DFT results

La4Si2PO8Cl in Pnma by r2SCAN+rVV10 -> enthalpy of formation -3.31 eV/atom
Sr29Sm2O32 in I4/mmm by r2SCAN -> enthalpy of formation -3.01 eV/atom
GaVO4 in Cmcm by r2SCAN+U+rVV10 -> enthalpy of formation -2.25 eV/atom
kesterite copper zinc tin selenide in I-4 by r2SCAN -> enthalpy of formation -0.47 eV/atom [experiment: formation enthalpy = -392 kJ/mol, or -0.5079 eV/atom (calorimetry of direct synthesis from the elements)]
CsRuIrAs2 in I-4m2 by r2SCAN -> enthalpy of formation -0.58 eV/atom
HfZrN2IBr in P2 by r2SCAN -> enthalpy of formation -1.78 eV/atom
barium sulphate (BaSO4) in I41/amd by r2SCAN -> enthalpy of formation -2.41 eV/atom [experiment: BaSO4 (Pnma): formation enthalpy = -2.5296 eV/atom (298 K)]
RuRh3P3 in Pnma by r2SCAN -> enthalpy of formation -0.74 eV/atom
Li5TlO4 in P42/nmc by r2SCAN -> enthalpy of formation -1.72 eV/atom
AgMg3Pd(PO4)3 in Imma by r2SCAN+rVV10 -> enthalpy of formation -2.36 eV/atom
MgBeSi2P4 in I-4 by r2SCAN -> enthalpy of formation -0.43 eV/atom
KNi2AlO6 in Cmcm by r2SCAN+U -> enthalpy of formation -1.68 eV/atom
La2MgSnO6 in P21/c by r2SCAN -> enthalpy of formation -3.08 eV/atom
CoRu3As8 in P2/m by r2SCAN -> enthalpy of formation -0.40 eV/atom
LaMgAl3C2N2 in C2/m by r2SCAN -> enthalpy of formation -0.82 eV/atom
ziesite (copper(II) pyrovanadate) by r2SCAN+U+rVV10 -> enthalpy of formation -1.76 eV/atom
CsC4 in R-3m by r2SCAN+rVV10 -> enthalpy of formation -0.06 eV/atom
KTi3Mo10S26 in P-6 by r2SCAN -> enthalpy of formation -1.06 eV/atom
Y7Sc4VN12 in Cm by r2SCANh -> enthalpy of formation -1.91 eV/atom
TiSnO4 in P2/c by r2SCAN+rVV10 -> enthalpy of formation -2.65 eV/atom
IrB2 in C2/m by r2SCAN -> enthalpy of formation -0.10 eV/atom
RaPb2TeSe2 in P-3m1 by r2SCAN -> enthalpy of formation -1.12 eV/atom
WCoB in Pnma by r2SCAN -> enthalpy of formation -0.37 eV/atom
LiMg2Zn3 in P63/mmc by r2SCAN -> enthalpy of formation -0.17 eV/atom
Ca2PbSnSi2O10 in P-1 by r2SCAN -> enthalpy of formation -2.56 eV/atom
Rh16Ge15B in Pm by r2SCAN -> enthalpy of formation -0.51 eV/atom
BiIn3S6 in P21/m by r2SCAN+rVV10 -> enthalpy of formation -0.67 eV/atom
Li2Ba3CaSi2N6 in Cc by r2SCAN -> enthalpy of formation -1.08 eV/atom
Cs2KSc9Hf6N18 in P-31m by r2SCAN -> enthalpy of formation -1.84 eV/atom
V3Mo2O12 in Pbcn by r2SCAN -> enthalpy of formation -2.35 eV/atom
YPbSnGe in Cmcm by r2SCAN -> enthalpy of formation -0.42 eV/atom
Hg9Te in R3m by r2SCAN+rVV10 -> enthalpy of formation 0.01 eV/atom